First-principles data

r²SCAN gives fluorite-type In2Au a density of states within about 0.2 eV of the Fermi energy of 0.335 states/eV per atom and an average Fermi velocity of 11.98 10⁵ m/s. PBEsol predicts that monoclinic barium bismuthate in C2/m, monoclinic has a density of states within about 0.2 eV of the Fermi energy of 0.035 states/eV per atom. Stillinger-Weber (force field) predicts that HgCd3S3Se in P3m1 has a GH of 34.12 GPa, an E_Hill of 86.23 GPa, a single-crystal elastic constant C11 of 108.5 GPa, a single-crystal elastic constant C12 of 38.85 GPa, a single-crystal elastic constant C13 of 34.80 GPa and a single-crystal elastic constant C33 of 113.1 GPa. PBE gives MoFe2 in P63/mmc, hexagonal (+1% uniaxial strain along [11-20]) (remark: doubtful) a magnetic moment per atom of 0.37 μ_B/atom. r²SCAN gives CuLi2As in Fm-3m, cubic (on the lattice of Li2CuSb) a density of states within about 0.2 eV of the Fermi energy of 0.296 states/eV per atom and an average Fermi velocity of 5.054 10⁵ m/s. PBE0 predicts that PZT 60/40 in Cm, monoclinic (+2% uniaxial strain along [100]) has a theoretical band-gap energy of 4.38 eV. HSE06@PBE predicts that chalcopyrite zinc silicon arsenide in I-42d, tetragonal has a theoretical band-gap energy of 1.63 eV. Experimentally, ZnSiAs2 (I-42d) has a band gap of 1.74 eV (chalcopyrite, 300 K). EAM (force field) gives Au3Co2Fe2 in I4mm, tetragonal (remark: doubtful: it relaxed to a cell whose proportions differ from the given one's by over 8%) an incompressibility of 162 GPa. PBE predicts that ferrous chloride in P42/mnm, tetragonal (-1.6% biaxial strain in the (001) plane) (remark: not the ground state) has a strain perpendicular to the (001) plane of 1.454 %. PBE+D3(BJ) gives MoWS4 in Pm, monoclinic (+1% biaxial strain in the (001) plane) a lowest q = 0 optical phonon frequency ν_opt (minus sign if imaginary) of 145.7 1/cm, a mean clamped-ion dielectric constant of 12.59 and a mean long-wavelength refractive index of 3.548. r2SCAN+D3(BJ) predicts that GaAlNAs in R3m, rhombohedral (remark: doubtful: it includes the strain energy of another functional's geometry) has a formation energy of -0.32 eV/atom. SevenNet-l3i5 (machine-learned potential) gives cubic potassium hexabromorhenate (remark: not the ground state) a mean atomic volume of 33.7 Å³/atom. In experiments on it, the volume is 31.65 Å³/atom (diffraction). r²SCAN predicts that Zr3HfO8 in C222, orthorhombic has a theoretical lowest direct band-gap energy E_dir of 4.625 eV. PBEsol gives strontium nickel molybdate in Fm-3m, cubic (+2% biaxial strain in the (001) plane) a largest atomic spin magnetic moment of 1.558 Bohr magnetons, an E_strain of 7.351 meV per atom and an average in-plane normal stress (+ tensile, − compressive) of 4.995 GPa. As measured, unstrained Sr2NiMoO6 (I4/m) has an ordered moment of 1.88 μB (for Ni, 20 K, neutron powder diffraction). PET-OMAD-S (machine-learned potential) gives Cd3S2Te in I-4m2, tetragonal a formation energy of -0.52 eV/atom. PBEsol predicts that Al4InScN6 in Cm, monoclinic has a theoretical band-gap energy of 2.85 eV.